chalcopyrite AgInTe2, under an applied pressure of 1.5 GPa
functional: PBEsol
remark: without LO-TO splitting
top zone-centre optical mode: 174 1/cm
expt.: AgInTe2 (I-42d) at ambient pressure: highest zone-centre phonon 168 cm⁻¹ (far-infrared reflectivity)

zirconium palladium germanide ZrPdGe in F-43m, in the TiPdGe lattice
functional: r²SCAN
mean distance to the closest neighbouring atom: 2.564 Å
Zr-site bond length averaged over the 4 nearest neighbours: 2.564 Å